- monoclinic AsS<sub>2</sub> (P2<sub>1</sub>, monoclinic): diffusion Monte Carlo on cohesion (with LDA's fixed nodes) DMC atomization energy per atom 2.97 eV per atom
- RbSr2AsI2 (C2/m): r²SCAN V/N 40.5 A^3/atom
- monoclinic BaFeTe<sub>3</sub> (P2<sub>1</sub>/c, monoclinic): r²SCAN formation enthalpy -0.81 eV per atom
- orthorhombic TaMo<sub>2</sub>GaB<sub>4</sub> (Pmmm, orthorhombic): r²SCAN formation enthalpy -0.49 eV per atom
- LaFe2Si2 (I4/mmm): GGA-PBEsol formation enthalpy -0.66 eV per atom
- orthorhombic Fr<sub>2</sub>Te (011) surface (Pnma, orthorhombic): r²SCAN+rVV10 surface energy γ 0.26 J m⁻²
- rhombohedral Ni<sub>2</sub>FeNbO<sub>6</sub> (R3, rhombohedral): PBE0 V/N 10.4 A^3/atom
- orthorhombic VS (Pnma, orthorhombic): GGA-PBEsol formation enthalpy -1.05 eV per atom [measured: VS (phase not stated): formation enthalpy = -188 kJ/mol (298 K)]
- monoclinic Zr<sub>3</sub>Nb<sub>2</sub>Ge<sub>3</sub> (C2/m, monoclinic): r²SCAN elastic shear modulus 61 GPa, Young's modulus E 162 GPa
- Fe5AlB2 (I4/mcm): r²SCAN V/N 10.2 A^3/atom
- CaGeO3 perovskite (Pnma): the learned potential PET-MAD, at its own relaxed structure and not DFT's volume V after geometry optimisation with a machine-learned force field 10.38 A^3/atom, ML-potential energy of formation for structures optimised with the same potential -2.475 eV per atom, MLIP energy above competing phases (MLIP-relaxed structures) 65 meV per atom [measured: volume = 10.32 Å³/atom (diffraction); CaGeO3 (P-1): formation enthalpy = -1280 kJ/mol (298 K, thermochemical tables)]
- rhombohedral PbY<sub>2</sub>ZrO<sub>6</sub> (R3, rhombohedral): r²SCANh V/N 14.5 A^3/atom